With GLLB-SC, we obtain for CsY₂TlTe₄ in P6̄m2, hexagonal (under biaxial strain of +1.2% in the (0001) plane) a calculated minimum vertical band gap of 3.189 eV. In the lab, unstrained ZnTiO3 (R-3) shows a band gap of 3.1 eV. With DFT (r2SCAN), we obtain for ilmenite-type ZnTiO₃ in R3̄, rhombohedral (under biaxial strain of +2% in the (0001) plane) a calculated minimum vertical band gap of 3.456 eV. With rev-vdW-DF2, we obtain for SiP₂O₆F₂ in P3̄, trigonal a calculated minimum vertical band gap of 6.335 eV. When Cd0.5Ca0.5O (alloy, Fm-3m) is measured, the optical gap is 2.83 eV. Calculations on CaCdO2 in P4/nmm with DFT (r2SCAN) yield a calculated minimum vertical band gap of 2.217 eV. Calculations on ordered RbCuS₀.₅Te₀.₅ in Amm2, orthorhombic with DFT (r2SCAN) yield a calculated minimum vertical band gap of 1.711 eV. Calculations on BaSbTe₂F in P2₁/c, monoclinic with optB88-vdW yield a calculated minimum vertical band gap of 0.598 eV. Calculations on C₈H₃₂N₄O₁₆P₄ in I4̄, tetragonal with PBEsol+D3 yield a calculated minimum vertical band gap of 5.675 eV. As measured, unstrained YVO4 (I41/amd) has an optical gap of 4.0 eV (approximate absorption edge). Calculations on YVO4 in I41/amd (+2% biaxial strain in the (100) plane, other dimensions held) with hybrid DFT (HSE06) yield a calculated minimum vertical band gap of 4.487 eV, a m_h* (harmonic average over directions) of 4.217 m_0 and a mean in-plane stress σ_∥ (positive = tensile) of 6.558 GPa. Calculations on ordered Mo₀.₅W₀.₅N₂ in P6̄m2, hexagonal (under biaxial strain of +1% in the (112̄0) plane) with hybrid DFT (HSE06) yield a calculated minimum vertical band gap of 1.348 eV, a m_h* (harmonic average over directions) of 0.370 m_0, an energy relative to the unstrained structure of 5.180 meV per atom and a mean in-plane stress σ_∥ (positive = tensile) of 9.081 GPa. With hybrid DFT (HSE06), we obtain for Cd₅HgSe₄Te₂ in P3m1, trigonal a calculated minimum vertical band gap of 0.578 eV. Calculations on C8H16N2O8S2 in P-1 (at 1.5 GPa) with HSE06+D3 yield a calculated minimum vertical band gap of 4.630 eV. With MN12-SX, we obtain for Cs₂AgCuBr₆ in I4/mmm, tetragonal (under biaxial strain of +3% in the (001) plane) a calculated minimum vertical band gap of 0.672 eV.